Relaxed structures from a DFT study of Fe on Zr's site in ZrO2 (P42/nmc)

They can include metastable forms and reference structures, such as a clean host or a free molecule. Learned potentials proposed many of the starting structures, and made any amorphous part.

A periodic cell (1 Fe, 40 O and 19 Zr atoms, charge +2, net moment 2 μB), relaxed in DD-RSH-CAM with forces of up to 0.15 eV/Å left:
60
Lattice="3.6008 7.2017 -5.2272 3.6008 7.2017 5.2272 7.2017 -3.6008 -5.2272" pbc="T T T"
O 9.935 2.706 -8.137
O 8.044 4.439 -7.555
Zr 6.257 4.498 -6.545
Zr 9.769 4.573 -6.448
O 9.883 2.744 -5.509
O 6.348 2.758 -5.473
O 6.286 6.243 -5.493
O 13.536 9.918 -5.533
O 9.851 6.375 -5.433
O 4.433 4.439 -5.058
O 8.077 0.945 -5.015
O 11.782 8.082 -5.018
O 8.167 4.537 -4.938
O 7.904 8.13 -4.634
Zr 8.141 -0.86 -4.04
Zr 4.461 6.203 -4.049
Zr 8.095 10.056 -4.003
Zr 4.614 2.678 -3.918
Zr 8.127 2.728 -3.924
Zr 11.567 6.334 -3.876
Zr 11.686 9.874 -3.915
Zr 8.013 6.278 -3.836
O 6.314 10.042 -2.995
O 9.923 2.683 -2.898
O 6.159 6.197 -2.862
O 9.823 9.733 -2.866
O 6.404 -1.053 -2.835
O 6.358 2.725 -2.848
O 9.829 6.392 -2.811
O 8.095 0.936 -2.413
O 4.467 4.373 -2.397
O 11.749 8.08 -2.384
O 8.156 11.747 -2.44
O 8.102 4.527 -2.325
O 4.554 8.066 -2.267
O 4.558 0.886 -2.18
O 7.915 7.93 -2.002
Zr 2.732 4.616 -1.352
Zr 6.315 11.793 -1.434
Zr 2.689 0.862 -1.274
Zr 6.396 0.938 -1.302
Zr 6.265 4.52 -1.335
Zr 9.887 4.528 -1.281
Zr 9.987 8.123 -1.228
Fe 6.122 7.927 -1.134
O 6.399 9.786 -0.646
O 2.686 2.758 -0.445
O 6.284 2.696 -0.241
O 6.353 6.314 -0.211
O 10.021 6.269 -0.25
O 4.517 4.602 0.177
O 0.991 0.874 0.303
O 8.135 4.49 0.313
O 4.495 8.153 0.27
O 8.361 8.051 0.394
Zr 8.147 6.273 1.348
Zr 4.557 6.379 1.317
O 6.301 9.782 1.91
O 6.333 6.37 2.363
O 4.476 8.14 2.902

A periodic cell (1 Fe, 40 O and 19 Zr atoms, charge +2, net moment 6 μB), relaxed in DD-RSH-CAM with forces of up to 0.15 eV/Å left:
60
Lattice="3.6008 7.2017 -5.2272 3.6008 7.2017 5.2272 7.2017 -3.6008 -5.2272" pbc="T T T"
O 10 2.847 -8.105
O 8.051 4.468 -7.576
Zr 6.285 4.41 -6.542
Zr 9.783 4.514 -6.47
O 6.371 2.697 -5.456
O 9.85 2.704 -5.503
O 6.254 6.179 -5.463
O 9.853 6.343 -5.465
O 13.575 9.9 -5.503
O 8.096 0.894 -5.004
O 8.154 4.498 -4.96
O 11.768 8.087 -5.004
O 4.619 8.052 -4.779
O 7.934 8.096 -4.644
Zr 4.484 6.109 -4.051
Zr 8.138 10.017 -3.978
Zr 8.074 -0.895 -3.944
Zr 4.597 2.619 -3.86
Zr 8.133 2.66 -3.937
Zr 8.042 6.219 -3.884
Zr 11.586 6.312 -3.916
Zr 11.734 9.859 -3.905
O 6.326 10.166 -3.04
O 6.276 -0.9 -2.859
O 9.921 2.678 -2.882
O 9.887 9.803 -2.867
O 6.362 2.772 -2.845
O 6.212 6.341 -2.818
O 9.84 6.454 -2.839
O 8.07 0.957 -2.405
O 4.496 4.464 -2.431
O 11.789 8.146 -2.384
O 8.194 11.765 -2.435
O 8.11 4.571 -2.337
O 4.525 1.038 -2.184
O 4.565 8.337 -2.217
O 8.025 8.114 -1.943
Zr 6.332 11.76 -1.451
Zr 6.37 0.904 -1.308
Zr 6.277 4.469 -1.325
Zr 9.867 4.494 -1.273
Zr 2.753 4.551 -1.319
Fe 6.226 7.789 -1.268
Zr 10.046 8.074 -1.252
Zr 2.682 0.839 -1.238
O 6.134 9.732 -0.889
O 2.709 2.725 -0.446
O 6.276 2.689 -0.238
O 6.32 6.247 -0.196
O 10.002 6.252 -0.243
O 7.976 11.534 0.148
O 4.502 4.559 0.183
O 8.146 4.464 0.282
O 4.45 8.108 0.313
O 8.205 8.065 0.316
Zr 8.102 6.251 1.304
Zr 4.572 6.351 1.331
O 6.283 9.855 1.95
O 6.35 6.43 2.37
O 4.472 8.147 2.976

A periodic cell (1 Fe, 40 O and 19 Zr atoms, charge +1, net moment 3 μB), relaxed in DD-RSH-CAM:
60
Lattice="3.6008 7.2017 -5.2272 3.6008 7.2017 5.2272 7.2017 -3.6008 -5.2272" pbc="T T T"
O 9.933 2.827 -8.155
O 8.016 4.488 -7.627
Zr 9.784 4.51 -6.566
Zr 6.261 4.47 -6.538
O 6.314 6.276 -5.566
O 6.29 2.684 -5.536
O 9.918 2.715 -5.535
O 9.851 6.3 -5.526
O 13.538 9.868 -5.544
O 8.079 0.938 -5.035
O 4.517 4.461 -5.048
O 8.128 4.462 -5.034
O 11.667 8.119 -4.989
O 4.574 8.089 -4.694
O 8.032 8.112 -4.696
Zr 8.117 -0.81 -3.972
Zr 4.524 6.186 -3.975
Zr 8.092 6.21 -3.97
Zr 11.704 9.9 -3.953
Zr 8.083 10.016 -3.977
Zr 4.498 2.713 -3.942
Zr 8.104 2.7 -3.927
Zr 11.711 6.359 -3.915
O 6.309 6.069 -2.998
O 6.299 10.128 -2.996
O 6.343 -1.067 -2.92
O 2.71 2.604 -2.928
O 9.907 2.64 -2.935
O 6.3 2.757 -2.936
O 9.866 6.465 -2.92
O 9.873 9.769 -2.929
O 8.041 0.919 -2.389
O 4.453 4.482 -2.423
O 8.169 4.478 -2.388
O 11.793 8.111 -2.4
O 8.155 11.717 -2.423
O 4.553 0.859 -2.243
O 4.663 8.087 -1.954
O 7.944 8.106 -1.952
Zr 6.304 4.552 -1.402
Zr 6.305 11.65 -1.402
Zr 2.704 0.899 -1.33
Zr 6.338 0.925 -1.267
Zr 2.745 4.531 -1.312
Zr 9.871 4.474 -1.267
Zr 10.024 8.091 -1.339
Fe 6.303 8.101 -0.853
O 2.693 2.724 -0.339
O 6.272 2.732 -0.317
O 6.32 6.261 -0.27
O 9.959 6.3 -0.298
O 6.286 9.94 -0.27
O 4.488 4.54 0.18
O 8.14 4.481 0.239
O 4.546 8.119 0.326
O 8.061 8.081 0.326
Zr 8.099 6.242 1.313
Zr 4.509 6.287 1.286
O 6.297 6.394 2.299
O 4.455 8.137 2.986

A periodic cell (1 Fe, 40 O and 19 Zr atoms, charge -1, net moment 5 μB), relaxed in DD-RSH-CAM with forces of up to 0.10 eV/Å left:
60
Lattice="3.6008 7.2017 -5.2272 3.6008 7.2017 5.2272 7.2017 -3.6008 -5.2272" pbc="T T T"
O 9.923 2.753 -8.143
O 8.111 4.476 -7.551
Zr 6.352 4.498 -6.545
Zr 9.98 4.507 -6.531
O 6.319 2.736 -5.539
O 9.865 2.665 -5.542
O 6.296 6.287 -5.547
O 9.871 6.345 -5.545
O 13.472 9.896 -5.522
O 8.045 0.891 -4.927
O 4.413 4.478 -4.929
O 8.135 4.506 -4.926
O 8.045 8.119 -4.908
O 11.746 8.086 -4.931
Zr 8.117 -0.905 -3.928
Zr 4.513 2.69 -3.92
Zr 8.111 2.697 -3.925
Zr 4.517 6.276 -3.915
Zr 8.103 6.302 -3.927
Zr 11.69 6.294 -3.929
Zr 8.104 9.924 -3.915
Zr 11.71 9.899 -3.92
O 6.308 6.08 -2.973
O 6.307 10.124 -2.977
O 6.33 -0.982 -2.917
O 2.691 2.656 -2.937
O 6.303 2.744 -2.916
O 9.916 2.659 -2.918
O 9.889 6.385 -2.916
O 9.894 9.847 -2.914
O 4.519 0.903 -2.298
O 8.073 0.929 -2.304
O 4.463 4.483 -2.303
O 8.145 4.478 -2.304
O 4.619 8.096 -2.281
O 7.998 8.105 -2.282
O 11.709 8.124 -2.324
O 8.155 11.718 -2.302
Zr 2.712 0.898 -1.306
Zr 6.312 0.939 -1.298
Zr 2.669 4.502 -1.319
Zr 9.911 4.454 -1.299
Zr 6.304 4.573 -1.314
Fe 6.309 8.099 -1.311
Zr 9.839 8.093 -1.301
Zr 6.316 11.626 -1.317
O 2.688 2.711 -0.322
O 6.313 2.701 -0.293
O 9.915 6.249 -0.316
O 6.3 6.413 -0.333
O 6.288 9.788 -0.336
O 0.937 0.879 0.318
O 4.571 4.522 0.297
O 8.037 4.513 0.298
O 4.269 8.101 0.362
O 8.32 8.097 0.356
Zr 4.511 6.307 1.308
Zr 8.133 6.304 1.298
O 6.325 6.344 2.292
O 4.498 8.099 2.928

A periodic cell (1 Fe, 40 O and 19 Zr atoms, charge -2, net moment 4 μB), relaxed in DD-RSH-CAM:
60
Lattice="3.6008 7.2017 -5.2272 3.6008 7.2017 5.2272 7.2017 -3.6008 -5.2272" pbc="T T T"
O 9.901 2.682 -8.153
O 8.126 4.5 -7.536
Zr 9.986 4.517 -6.552
Zr 6.354 4.5 -6.514
O 6.356 2.704 -5.56
O 9.854 2.693 -5.56
O 9.876 6.337 -5.57
O 6.32 6.314 -5.53
O 13.512 9.871 -5.533
O 8.123 0.882 -4.901
O 4.524 4.492 -4.906
O 8.085 4.516 -4.901
O 8.087 8.122 -4.946
O 11.671 8.105 -4.915
Zr 8.114 -0.932 -3.92
Zr 4.474 2.689 -3.925
Zr 8.103 2.698 -3.922
Zr 4.512 6.303 -3.902
Zr 8.094 6.328 -3.917
Zr 11.706 6.29 -3.947
Zr 8.094 9.897 -3.901
Zr 11.704 9.9 -3.919
O 6.301 6.104 -2.957
O 6.304 10.097 -2.957
O 6.312 -0.893 -2.941
O 2.679 2.672 -2.901
O 6.287 2.693 -2.94
O 9.92 2.707 -2.94
O 9.898 6.294 -2.941
O 9.906 9.919 -2.925
O 4.512 8.098 -2.374
O 8.096 8.101 -2.373
O 4.497 0.917 -2.316
O 8.092 0.951 -2.282
O 4.457 4.468 -2.278
O 8.117 4.453 -2.283
O 11.683 8.102 -2.309
O 8.149 11.733 -2.278
Zr 2.704 0.899 -1.317
Zr 6.303 0.95 -1.317
Zr 9.907 4.448 -1.318
Zr 2.652 4.498 -1.287
Zr 6.285 4.574 -1.307
Fe 6.304 8.1 -1.294
Zr 9.822 8.082 -1.325
Zr 6.323 11.625 -1.305
O 2.688 2.684 -0.302
O 6.298 2.728 -0.305
O 9.934 6.261 -0.342
O 6.311 6.296 -0.247
O 6.297 9.904 -0.246
O 0.919 0.876 0.28
O 4.481 4.507 0.321
O 8.137 4.494 0.312
O 4.319 8.099 0.333
O 8.289 8.1 0.334
Zr 4.532 6.309 1.303
Zr 8.103 6.309 1.28
O 6.327 6.329 2.325
O 4.511 8.084 2.91

A periodic cell (1 Fe, 40 O and 19 Zr atoms, charge -3, net moment 3 μB), relaxed in DD-RSH-CAM with forces of up to 0.12 eV/Å left:
60
Lattice="3.6008 7.2017 -5.2272 3.6008 7.2017 5.2272 7.2017 -3.6008 -5.2272" pbc="T T T"
O 9.9 2.679 -8.159
O 8.133 4.505 -7.534
Zr 6.353 4.5 -6.516
Zr 9.985 4.52 -6.548
O 6.345 2.702 -5.565
O 9.856 2.696 -5.567
O 9.868 6.339 -5.574
O 6.315 6.307 -5.524
O 13.506 9.873 -5.539
O 8.082 8.124 -4.95
O 8.114 0.883 -4.9
O 4.515 4.488 -4.901
O 8.088 4.514 -4.9
O 11.678 8.105 -4.913
Zr 8.125 -0.934 -3.919
Zr 4.475 2.68 -3.927
Zr 8.106 2.699 -3.922
Zr 4.514 6.306 -3.901
Zr 8.088 6.331 -3.918
Zr 11.714 6.291 -3.944
Zr 8.098 9.894 -3.902
Zr 11.707 9.9 -3.923
O 6.299 6.114 -2.953
O 6.311 10.086 -2.953
O 6.317 -0.886 -2.944
O 2.681 2.68 -2.894
O 6.289 2.687 -2.944
O 9.92 2.713 -2.945
O 9.895 6.283 -2.943
O 9.911 9.924 -2.931
O 4.513 8.091 -2.375
O 8.1 8.108 -2.376
O 4.497 0.914 -2.321
O 8.102 0.945 -2.278
O 4.464 4.469 -2.271
O 8.109 4.456 -2.28
O 11.679 8.097 -2.306
O 8.145 11.735 -2.271
Zr 2.705 0.898 -1.308
Zr 6.304 0.945 -1.328
Zr 2.657 4.499 -1.288
Zr 9.907 4.452 -1.33
Zr 6.284 4.58 -1.298
Fe 6.306 8.1 -1.314
Zr 9.828 8.079 -1.318
Zr 6.326 11.621 -1.297
O 2.684 2.691 -0.297
O 6.296 2.726 -0.311
O 9.934 6.259 -0.346
O 6.308 6.308 -0.242
O 6.292 9.892 -0.242
O 0.918 0.875 0.276
O 4.483 4.511 0.326
O 8.121 4.494 0.313
O 4.313 8.106 0.337
O 8.289 8.094 0.336
Zr 4.537 6.318 1.3
Zr 8.101 6.307 1.284
O 6.329 6.32 2.333
O 4.514 8.085 2.906

A periodic cell (1 Fe, 40 O and 19 Zr atoms, charge +2, net moment 4 μB), relaxed in DD-RSH-CAM with forces of up to 0.13 eV/Å left:
60
Lattice="3.6008 7.2017 -5.2272 3.6008 7.2017 5.2272 7.2017 -3.6008 -5.2272" pbc="T T T"
O 9.923 2.784 -8.102
O 8.035 4.477 -7.582
Zr 6.226 4.519 -6.564
Zr 9.787 4.523 -6.538
O 6.285 6.309 -5.61
O 6.278 2.714 -5.529
O 9.931 2.746 -5.47
O 9.919 6.285 -5.469
O 13.539 9.905 -5.503
O 8.097 0.973 -5.052
O 4.504 4.508 -5.063
O 8.134 4.498 -5.015
O 11.68 8.134 -4.983
O 8.028 8.118 -4.673
Zr 8.144 -0.764 -3.995
Zr 4.453 2.769 -3.986
Zr 4.521 6.28 -3.996
Zr 8.09 10.071 -4.025
Zr 8.062 2.737 -3.932
Zr 8.098 6.234 -3.917
Zr 11.703 6.343 -3.911
Zr 11.712 9.913 -3.924
O 6.292 5.938 -3.068
O 6.429 -1.152 -2.871
O 2.691 2.511 -2.928
O 9.833 2.614 -2.88
O 6.258 2.75 -2.934
O 9.892 6.398 -2.862
O 9.845 9.766 -2.922
O 6.278 10.001 -2.947
O 4.395 4.422 -2.456
O 8.018 0.903 -2.399
O 8.156 4.451 -2.357
O 11.782 8.103 -2.396
O 8.087 11.709 -2.437
O 4.572 0.722 -2.217
O 4.712 7.865 -2.144
O 7.928 7.99 -1.968
Zr 6.236 4.418 -1.503
Zr 6.263 11.724 -1.373
Zr 2.701 0.947 -1.315
Zr 2.723 4.62 -1.324
Zr 10.004 8.132 -1.331
Zr 6.341 0.889 -1.239
Zr 9.855 4.533 -1.222
Fe 6.276 8.243 -0.912
O 6.497 6.293 -0.437
O 6.23 2.699 -0.315
O 2.798 2.809 -0.325
O 9.931 6.352 -0.241
O 6.276 9.996 -0.249
O 4.667 4.688 0.149
O 8.174 4.487 0.296
O 4.631 8.093 0.345
O 8.02 8.09 0.327
O 0.995 0.956 0.408
Zr 8.165 6.258 1.362
Zr 4.398 6.36 1.407
O 6.294 6.293 2.197
O 4.439 8.032 2.983

A periodic cell (1 Fe, 40 O and 19 Zr atoms, charge -4), relaxed in DD-RSH-CAM:
60
Lattice="3.6008 7.2017 -5.2272 3.6008 7.2017 5.2272 7.2017 -3.6008 -5.2272" pbc="T T T"
O 9.893 2.268 -8.381
O 8.244 4.5 -7.644
Zr 6.351 4.512 -6.539
Zr 9.925 4.775 -6.439
O 9.624 2.774 -5.794
O 13.738 9.821 -5.719
O 6.512 2.704 -5.64
O 6.129 6.293 -5.554
O 9.679 6.547 -5.365
O 8.058 4.638 -4.975
O 11.736 8.157 -5.011
O 8.071 0.827 -4.913
O 4.601 4.365 -4.892
O 7.703 8.109 -4.757
Zr 8.148 2.739 -4.055
Zr 4.52 6.295 -4.022
Zr 11.69 6.314 -4.022
Zr 8.049 9.896 -3.903
Zr 11.652 9.873 -3.851
Zr 8.124 -0.966 -3.807
Zr 8.101 6.374 -3.769
Zr 4.419 2.639 -3.738
O 9.968 3.007 -3.199
O 6.368 2.673 -2.969
O 9.867 10.25 -2.995
O 6.244 6.062 -2.94
O 9.967 6.088 -2.888
O 6.273 -0.707 -2.848
O 2.565 2.749 -2.773
O 6.308 9.872 -2.756
O 4.231 7.923 -2.553
O 8.297 1.173 -2.403
O 8.389 8.114 -2.43
O 11.524 8.141 -2.361
O 8.094 4.486 -2.317
O 8.064 11.828 -2.279
O 4.482 4.296 -2.202
O 4.519 1.163 -2.097
Zr 9.971 4.395 -1.452
Zr 6.522 0.954 -1.437
Zr 2.607 4.528 -1.337
Zr 6.298 4.52 -1.331
Fe 5.391 8.843 -1.287
Zr 2.718 0.959 -1.194
Zr 6.332 11.496 -1.173
Zr 9.853 8.01 -1.139
O 6.192 2.654 -0.281
O 9.86 6.164 -0.267
O 2.651 2.763 -0.184
O 6.37 6.107 -0.097
O 6.416 9.834 -0.002
O 0.935 0.943 0.236
O 8.221 4.327 0.217
O 4.37 8.074 0.238
O 4.314 4.564 0.36
O 8.394 8.061 0.511
Zr 8.126 6.142 1.18
Zr 4.686 6.294 1.374
O 6.468 6.296 2.405
O 4.623 7.997 2.862

A periodic cell (1 Fe, 40 O and 19 Zr atoms, charge -4, net moment 4 μB), relaxed in DD-RSH-CAM with forces of up to 0.13 eV/Å left:
60
Lattice="3.6008 7.2017 -5.2272 3.6008 7.2017 5.2272 7.2017 -3.6008 -5.2272" pbc="T T T"
O 9.866 2.38 -8.396
O 8.169 4.45 -7.606
Zr 6.327 4.508 -6.503
Zr 9.982 4.775 -6.483
O 9.624 2.775 -5.785
O 13.741 9.86 -5.754
O 6.426 2.694 -5.587
O 6.116 6.318 -5.576
O 9.62 6.505 -5.359
O 11.771 8.172 -5.014
O 8.045 0.824 -4.942
O 4.543 4.395 -4.922
O 7.961 4.615 -4.939
O 7.709 8.152 -4.643
Zr 8.121 2.725 -4.071
Zr 4.481 6.335 -4.06
Zr 11.704 6.29 -4.105
Zr 8.041 10.048 -3.994
Zr 4.439 2.672 -3.759
Zr 11.568 9.875 -3.824
Zr 8.134 -0.92 -3.728
Zr 8.104 6.342 -3.739
O 9.94 3.029 -3.191
O 6.371 2.778 -2.925
O 6.186 6.063 -2.948
O 9.997 6.199 -2.878
O 9.771 10.014 -2.894
O 6.242 -0.777 -2.836
O 2.57 2.757 -2.838
O 6.355 9.964 -2.81
O 4.368 7.956 -2.498
O 8.276 1.182 -2.45
O 11.54 8.189 -2.35
O 8.112 4.594 -2.281
O 8.067 11.84 -2.336
O 4.448 4.317 -2.235
O 4.532 1.159 -2.066
O 8.111 7.826 -2.124
Zr 6.539 0.904 -1.397
Zr 9.989 4.437 -1.447
Zr 2.571 4.568 -1.405
Fe 6.206 8.05 -1.38
Zr 6.278 4.529 -1.348
Zr 2.743 0.996 -1.174
Zr 9.833 7.998 -1.158
Zr 6.308 11.463 -1.201
O 9.822 6.163 -0.258
O 6.195 2.653 -0.249
O 2.724 2.836 -0.235
O 6.382 6.294 -0.21
O 6.429 9.756 -0.086
O 4.29 8.072 0.243
O 0.941 1.003 0.253
O 8.079 4.347 0.253
O 4.471 4.642 0.281
O 8.423 8.072 0.566
Zr 8.111 6.16 1.183
Zr 4.652 6.363 1.388
O 6.45 6.292 2.366
O 4.633 8.018 2.868

A periodic cell (1 Fe, 40 O and 19 Zr atoms, charge +3, net moment 1 μB), relaxed in DD-RSH-CAM with forces of up to 0.16 eV/Å left:
60
Lattice="3.6008 7.2017 -5.2272 3.6008 7.2017 5.2272 7.2017 -3.6008 -5.2272" pbc="T T T"
O 9.854 2.638 -8.169
O 8.096 4.494 -7.634
Zr 6.324 4.452 -6.612
Zr 9.858 4.512 -6.529
O 6.244 6.189 -5.562
O 10.01 2.686 -5.504
O 13.536 10.046 -5.519
O 6.379 2.801 -5.434
O 9.884 6.336 -5.431
O 8.081 0.925 -4.976
O 8.22 4.471 -5.037
O 11.913 8.067 -5.004
O 7.98 8.103 -4.682
Zr 8.161 6.205 -3.992
Zr 4.451 6.281 -3.964
Zr 11.66 9.92 -3.961
Zr 8.193 -0.872 -3.949
Zr 8.137 2.704 -3.935
Zr 8.071 9.973 -3.942
Zr 4.62 2.739 -3.847
Zr 11.684 6.431 -3.756
O 2.781 2.756 -2.954
O 6.381 6.449 -2.953
O 9.967 2.689 -2.886
O 6.415 -0.967 -2.802
O 6.362 2.767 -2.825
O 9.814 6.476 -2.792
O 9.856 9.792 -2.845
O 6.327 9.951 -2.828
O 8.161 11.778 -2.461
O 8.127 0.975 -2.398
O 8.156 4.517 -2.421
O 4.596 4.581 -2.438
O 4.466 7.854 -2.317
O 11.739 8.057 -2.338
O 4.573 0.855 -2.179
Fe 6.108 7.794 -1.674
O 7.924 8.138 -1.641
Zr 2.787 4.545 -1.405
Zr 6.335 11.919 -1.421
Zr 6.409 0.846 -1.297
Zr 6.381 4.396 -1.33
Zr 9.916 4.615 -1.331
Zr 2.698 0.898 -1.249
Zr 9.993 8.129 -1.16
O 6.185 6.372 -0.443
O 2.75 2.771 -0.291
O 6.391 2.619 -0.249
O 9.969 6.269 -0.177
O 5.534 8.91 -0.228
O 4.651 4.485 0.185
O 7.969 4.577 0.241
O 7.811 11.547 0.157
O 1.061 0.913 0.33
O 4.424 8.185 0.301
O 8.383 8.145 0.452
Zr 4.553 6.215 1.265
Zr 8.232 6.337 1.382
O 6.336 6.411 2.196
O 4.503 8.272 2.936

A periodic cell (1 Fe, 40 O and 19 Zr atoms, charge +3, net moment 3 μB), relaxed in DD-RSH-CAM with forces of up to 0.10 eV/Å left:
60
Lattice="3.6008 7.2017 -5.2272 3.6008 7.2017 5.2272 7.2017 -3.6008 -5.2272" pbc="T T T"
O 9.871 2.623 -8.15
O 8.113 4.52 -7.64
Zr 6.342 4.412 -6.599
Zr 9.886 4.514 -6.54
O 6.241 6.192 -5.635
O 10.005 2.684 -5.495
O 13.519 10.058 -5.502
O 6.378 2.766 -5.415
O 9.862 6.342 -5.427
O 8.193 4.457 -5.037
O 11.909 8.085 -4.986
O 8.103 0.907 -4.94
O 7.971 8.099 -4.665
Zr 8.138 6.192 -3.983
Zr 4.468 6.289 -3.951
Zr 11.692 9.934 -3.958
Zr 8.187 -0.929 -3.922
Zr 8.15 2.693 -3.931
Zr 8.111 9.961 -3.929
Zr 4.617 2.708 -3.817
Zr 11.676 6.427 -3.74
O 6.349 6.397 -2.991
O 9.973 2.693 -2.867
O 2.784 2.752 -2.905
O 9.91 9.832 -2.85
O 6.411 -0.901 -2.776
O 6.377 2.736 -2.809
O 9.815 6.446 -2.773
O 6.339 9.841 -2.778
O 8.155 11.753 -2.451
O 8.165 0.946 -2.37
O 8.157 4.498 -2.413
O 4.607 4.553 -2.411
O 4.412 7.977 -2.439
O 11.748 8.05 -2.326
O 4.575 0.881 -2.194
Fe 6.17 8.013 -1.755
O 8.071 8.194 -1.743
Zr 2.806 4.519 -1.383
Zr 6.343 11.948 -1.381
Zr 6.427 0.836 -1.295
Zr 2.698 0.924 -1.253
Zr 6.393 4.365 -1.331
Zr 9.935 4.617 -1.336
Zr 10.044 8.106 -1.149
O 6.048 6.408 -0.51
O 2.747 2.756 -0.253
O 6.377 2.616 -0.232
O 9.983 6.262 -0.143
O 5.443 8.974 -0.123
O 4.609 4.458 0.184
O 7.944 4.615 0.225
O 7.803 11.521 0.179
O 1.051 0.901 0.267
O 4.34 8.165 0.282
O 8.282 8.125 0.403
Zr 4.534 6.195 1.253
Zr 8.27 6.337 1.405
O 6.343 6.43 2.07
O 4.509 8.265 2.907

A periodic cell (1 Fe, 40 O and 19 Zr atoms, charge +5, net moment 1 μB), relaxed in DD-RSH-CAM:
60
Lattice="3.6008 7.2017 -5.2272 3.6008 7.2017 5.2272 7.2017 -3.6008 -5.2272" pbc="T T T"
O 9.835 2.725 -8.111
O 8.04 4.539 -7.671
Zr 6.288 4.386 -6.573
Zr 9.784 4.424 -6.617
Zr 9.964 7.939 -6.409
O 6.325 6.182 -5.64
O 10.27 2.764 -5.503
O 13.428 10.032 -5.479
O 6.395 -0.915 -5.303
O 6.287 2.772 -5.337
O 10.02 6.133 -5.284
O 8.198 4.35 -5.106
O 8.15 0.943 -4.906
O 8.223 8.008 -4.856
O 11.842 8.06 -4.912
Zr 8.152 6.113 -4.102
Zr 4.355 6.24 -4.015
Zr 8.145 9.825 -3.956
Zr 11.643 9.994 -3.96
Zr 8.184 -0.93 -3.941
Zr 4.639 -0.797 -3.765
Zr 4.588 2.686 -3.795
Zr 8.066 2.675 -3.815
Zr 11.546 6.577 -3.541
O 6.329 6.514 -3.145
O 2.743 2.752 -2.87
O 9.902 2.639 -2.842
O 6.37 9.816 -2.825
O 9.895 9.872 -2.805
O 6.385 -0.97 -2.702
O 6.325 2.709 -2.736
O 9.662 6.578 -2.65
O 8.097 4.527 -2.461
O 4.599 4.613 -2.416
O 4.485 8.018 -2.402
O 8.127 11.784 -2.437
O 8.106 0.882 -2.319
O 4.559 0.845 -2.213
O 11.732 8.101 -2.196
O 8.074 8.216 -2.16
Fe 6.223 7.888 -1.965
Zr 2.618 0.879 -1.369
Zr 6.293 11.894 -1.38
Zr 6.353 4.313 -1.282
Zr 2.841 4.49 -1.302
Zr 9.842 4.624 -1.267
Zr 9.968 8.126 -1.039
O 5.978 6.412 -0.582
O 5.955 9.075 -0.416
O 2.737 2.682 -0.258
O 6.41 2.599 -0.191
O 0.978 0.861 0.218
O 4.614 4.382 0.205
O 7.923 4.666 0.196
O 7.786 11.564 0.192
O 8.292 8.124 0.416
O 5.094 8.587 0.354
Zr 4.487 6.109 1.309
O 6.276 6.547 2.11
O 4.351 8.292 2.823

A periodic cell (1 Fe, 40 O and 19 Zr atoms, charge +5, net moment 3 μB), relaxed in DD-RSH-CAM with forces of up to 0.15 eV/Å left:
60
Lattice="3.6008 7.2017 -5.2272 3.6008 7.2017 5.2272 7.2017 -3.6008 -5.2272" pbc="T T T"
O 9.847 2.699 -8.116
O 10.102 6.115 -7.933
O 8.036 4.56 -7.654
Zr 6.27 4.382 -6.585
Zr 9.724 4.44 -6.552
Zr 9.99 7.945 -6.382
O 6.29 6.187 -5.657
O 10.257 2.775 -5.503
O 13.44 10.018 -5.493
O 6.27 2.762 -5.359
O 6.42 -0.906 -5.311
O 9.983 6.149 -5.271
O 8.143 4.373 -5.069
O 8.172 0.975 -4.936
O 8.165 8.025 -4.858
O 11.822 8.061 -4.929
Zr 8.064 6.147 -4.066
Zr 8.243 -0.876 -4.028
Zr 4.38 6.204 -4.043
Zr 8.171 9.841 -3.955
Zr 11.667 9.984 -3.962
Zr 4.668 -0.831 -3.761
Zr 4.564 2.671 -3.826
Zr 8.05 2.691 -3.804
Zr 11.529 6.549 -3.56
O 6.263 6.479 -3.11
O 9.894 2.637 -2.851
O 2.753 2.712 -2.852
O 6.296 2.717 -2.753
O 6.365 9.814 -2.809
O 9.926 9.913 -2.833
O 9.649 6.573 -2.657
O 8.118 11.781 -2.456
O 8.09 4.514 -2.441
O 4.578 4.585 -2.431
O 8.091 0.901 -2.345
O 4.412 8.069 -2.313
O 4.61 0.745 -2.208
O 11.731 8.084 -2.22
O 8.154 8.242 -2.21
Fe 6.294 7.948 -1.892
Zr 2.633 0.879 -1.367
Zr 6.287 11.884 -1.403
Zr 6.334 4.325 -1.297
Zr 2.835 4.514 -1.331
Zr 9.839 4.614 -1.263
Zr 9.969 8.127 -1.063
O 5.993 6.421 -0.575
O 2.725 2.701 -0.255
O 6 9.137 -0.3
O 6.395 2.599 -0.203
O 0.998 0.863 0.238
O 4.616 4.401 0.191
O 7.95 4.649 0.201
O 7.798 11.556 0.168
O 8.297 8.093 0.411
O 5.076 8.581 0.393
Zr 4.495 6.13 1.295
O 6.293 6.534 2.081
O 4.35 8.277 2.84

A periodic cell (40 O and 20 Zr atoms), relaxed in DD-RSH-CAM:
60
Lattice="3.6008 7.2017 -5.2272 3.6008 7.2017 5.2272 7.2017 -3.6008 -5.2272" pbc="T T T"
O 9.917 2.726 -8.161
O 8.104 4.506 -7.561
Zr 9.912 4.497 -6.552
Zr 6.309 4.493 -6.55
O 6.324 2.697 -5.549
O 9.893 2.696 -5.547
O 6.297 6.295 -5.546
O 9.912 6.3 -5.541
O 13.527 9.898 -5.547
O 8.099 8.091 -4.952
O 8.1 0.888 -4.946
O 4.503 4.483 -4.946
O 8.112 4.507 -4.947
O 11.715 8.104 -4.946
Zr 8.111 2.694 -3.956
Zr 4.506 6.286 -3.956
Zr 8.106 9.902 -3.954
Zr 8.111 -0.908 -3.93
Zr 4.51 2.688 -3.924
Zr 8.108 6.296 -3.927
Zr 11.709 6.298 -3.947
Zr 11.71 9.894 -3.925
O 6.301 -0.893 -2.929
O 2.7 2.706 -2.925
O 6.317 2.73 -2.934
O 9.903 2.704 -2.933
O 6.298 6.308 -2.932
O 9.914 6.329 -2.932
O 6.315 9.935 -2.925
O 9.9 9.907 -2.934
O 4.513 0.931 -2.341
O 8.103 0.904 -2.331
O 4.502 4.502 -2.332
O 8.115 4.529 -2.333
O 4.513 8.134 -2.337
O 8.102 8.101 -2.34
O 11.714 8.128 -2.332
O 8.114 11.731 -2.332
Zr 2.706 0.895 -1.327
Zr 6.306 0.894 -1.322
Zr 2.706 4.494 -1.325
Zr 6.311 4.496 -1.331
Zr 9.912 4.492 -1.323
Zr 6.308 8.092 -1.326
Zr 9.904 8.093 -1.326
Zr 6.308 11.69 -1.328
O 2.716 2.701 -0.31
O 6.291 2.695 -0.321
O 6.315 6.302 -0.319
O 9.9 6.291 -0.317
O 6.297 9.893 -0.31
O 0.914 0.9 0.277
O 4.51 4.506 0.282
O 8.098 4.488 0.28
O 4.492 8.095 0.275
O 8.121 8.103 0.274
Zr 4.507 6.299 1.298
Zr 8.111 6.291 1.278
O 6.316 6.328 2.296
O 4.503 8.102 2.888
